ScGaN2 in R-3m by PBEsol (remark: without LO-TO splitting) -> highest optical phonon frequency at Γ 660 cm⁻¹
Na$_{2}$NiO$_{2}$ (sodium nickel oxide) in Immm, #71, uniaxially strained by +1% along [100] by B3LYP -> calculated minimum direct energy gap 3.893 eV
Pb$_{2}$BiTaO$_{6}$ (lead bismuth tantalum oxide) in Amm2, #38, +2.4% equibiaxial strain in (001) by SevenNet-0 (machine-learned potential) -> energy difference ΔE with respect to the unstrained lattice 6.670 meV per atom, average in-plane stress (tensile positive) 2.517 GPa
Sr$_{2}$HfTiO$_{6}$ (strontium hafnium titanium oxide) in I4/m, #87, +1.5% equibiaxial strain in (001) by PBEsol -> energy difference ΔE with respect to the unstrained lattice 5.145 meV per atom, average in-plane stress (tensile positive) 4.554 GPa
Zn$_{2}$CdPAs in P4mm, #99 by PET-OMat-S (machine-learned potential) -> heat of formation 0.0 eV per atom
K2SeBr6 in Fm-3m, +1% biaxial strain in the (001) plane, other dimensions held by revPBE -> calculated minimum direct energy gap 1.937 eV
ordered Si$_{0.5}$Sn$_{0.5}$ in P6$_{3}$mc, #186 by r²SCAN -> calculated minimum direct energy gap 0.448 eV
ordered Al$_{0.5}$In$_{0.5}$N in Cm, #8, +0.75% equibiaxial strain in (001) by PBEsol -> mean atomic volume 13 Å^3/atom
CoPdNi$_{2}$Si$_{8}$ (cobalt palladium nickel silicide) in Cm, #8, +0.8% equibiaxial strain in (001) by MACE-MPA-0 (machine-learned potential) -> mean atomic volume 14 Å^3/atom
rock-salt LuS in Fm-3m, -3% biaxial strain in the (110) plane, other dimensions held by PBEsol -> calculated energy gap 0.0 eV
rutile GeO$_{2}$, -3% equibiaxial strain in (001) by RPBE -> mean atomic volume 10 Å^3/atom [experiment: unstrained GeO2 (P42/mnm): volume 9.21 Å³/atom (diffraction)]
ordered Zr$_{0.25}$Ti$_{0.75}$O$_{2}$ in P1, #1, (001) plane strained biaxially by +1%, remaining dimensions unchanged by PBE (remark: doubtful) -> directionally averaged hole effective mass (harmonic mean) 3.163 m0